First-principles data

Fe7Co3Al10 [P4/mmm] was studied in r²SCAN, where its ΔE<sub>f</sub> equals -0.32 eV/atom.
Within r2SCAN+U, chromium monofluoride [Pnma, no. 62] is found to have a ΔE<sub>f</sub> of -1.63 eV/atom.
hexagonal InNi<sub>3</sub> (double counting: fixed, bands: r2scan, kelvin: 600) was studied in r2SCAN+DMFT at 600 K with a fixed double counting, paramagnetic, where its theoretical paramagnetic-phase band gap from dynamical mean-field theory equals 0.0 eV. Experiment gives InNi3 (P63/mmc) a band gap of 0 eV (a metal, no gap).
Within r²SCAN, Ba<sub>2</sub>CrO<sub>6</sub>Ru [R-3m, no. 166] is found to have a theoretical bandgap of 0.91 eV.